First-principles data

formula, space group, system, theory, remark, result, experimental value
ordered Sn0.5Ge0.5Pb4, Imm2, -, PBEsol, -, V/N 38.6 Å3/atom, -
β-NaFeO2-type ZnGeN2, -, +2.25% uniaxial strain along [100], r2SCAN, -, V/N 11.5 Å3/atom, unstrained ZnGeN2 (Pna21): volume 11.40 Å³/atom (diffraction)
SrP, C2/m, -, r2SCAN, -, average P-site bond length (first coordination sphere) 2.872 Å, -
Ni2RhW, I4/mmm, -0.5% biaxial strain in the (100) plane, r2SCAN, -, c lattice constant 7.435 Å; theoretical density 13.48 g cm⁻³; mean nearest-neighbour (NN) spacing 2.588 Å; minimum first-shell distance around W 2.588 Å; longest center-to-vertex distance in the W coordination polyhedron 2.618 Å; lattice strain Δd/d_0 of the (100) planes 0.615 %, -
Cs4Au2PBi, Amm2, -, HSE06, -, incompressibility 15 GPa, -
C2H4O2SSe, Pc, -, r2SCAN+D3(BJ), -, hole effective mass (harmonic mean over directions) 1.620 m_0, -
Sn2ZnSr, Cmcm, -, PBEsol, -, electronic DOS in a window of about ±0.2 eV centered on the Fermi energy 0.272 states/eV per atom, -
In3Sr7O2, Cmmm, +1% uniaxial strain along [100], MACE-MPA-0 (machine-learned potential), -, E_strain 0.396 meV/atom; uniaxial stress (tension positive) 0.436 GPa, -
Al2Ga4InSb7, R3m, "-4.5% biaxial strain in the (0001) plane, other dimensions held", r2SCAN, -, mean nearest-neighbour (NN) spacing 2.597 Å; minimum first-shell distance around In 2.693 Å; longest center-to-vertex distance in the In coordination polyhedron 2.762 Å, -
ZnAu2SiS3Se, Cm, -, GW (G0W0 from HSE06), -, theoretical min. direct gap 2.419 eV; median energy of optical excitations 6.121 eV, -
CoMgK2H6, P-3m1, -, r2SCAN, -, electronic DOS in a window of about ±0.2 eV centered on the Fermi energy 0.298 states/eV per atom; arithmetic mean of the Voigt and Reuss shear moduli 16.30 GPa; modulus of elasticity (Hill average) 39.71 GPa; stiffness matrix element C11 39.08 GPa; stiffness matrix element C12 13.37 GPa; stiffness matrix element C13 1.21 GPa, -
IrFe3, P4/mmm, +2.4% biaxial strain in the (001) plane, PBEsol+DMFT, -, highest long-lived on-site d-electron moment in the paramagnetic (PM) phase 2.271 μB; largest equal-time local magnetic moment of any d shell 2.612 μB, -
In5NiY, P4/mmm, -, WC, -, electronic DOS in a window of about ±0.2 eV centered on the Fermi energy 0.464 states/eV per atom, -
C2Cl16Si6, P-1, at 1.5 GPa, r2SCAN+D3(BJ), -, V/N 22.3 Å3/atom, -
Pd2RuFe, P3m1, -, PBEsol+DMFT, -, theoretical band gap 0.00 eV, -
GdAgOSe, P4/nmm, -, PBEsol, without LO-TO splitting, top zone-centre optical mode 472 cm⁻¹, -
C5H10N2Te2, C2/c, at 2 GPa, LDA, -, effective mass of electrons 1.43 m_0, -
AgC6F5, Cmcm, -, HSE06+D3, -, theoretical min. direct gap 4.666 eV; hole effective mass (harmonic mean over directions) 1.019 m_0, -
C17H15NS4, P1, -, r2SCAN+D3(BJ), doubtful, effective mass of electrons 2.94 m_0, -
NbFe2, Fd-3m, -, WC, -, electronic DOS in a window of about ±0.2 eV centered on the Fermi energy 1.431 states/eV per atom; spin polarization around the Fermi energy -16.66 %; highest spin magnetic moment among all atomic sites 1.646 μB, -
CoFeReGe, F-43m, -, MACE-MPA-0 (machine-learned potential), -, stiffness matrix element C11 182.7 GPa; stiffness matrix element C12 271.6 GPa; stiffness matrix element C44 65.14 GPa, -
Ce2O3, P-3m1, -, MS-PBEl, "doubtful: the cells may be in different spin or electronic states, so their differences needn't come from the stated change", electronic DOS in a window of about ±0.2 eV centered on the Fermi energy 1.447 states/eV per atom, -
ZnSrO2, R-3m, -1% biaxial strain in the (10-10) plane, vdW-DF2, -, hole effective mass (harmonic mean over directions) 1.450 m_0; E_strain 1.747 meV/atom; average in-plane stress (σ_xx + σ_yy)/2 (tensile > 0) -1.367 GPa, -
In5BP4Sb2, Pm, -, PBEsol, -, ΔE_f -0.04 eV per atom, -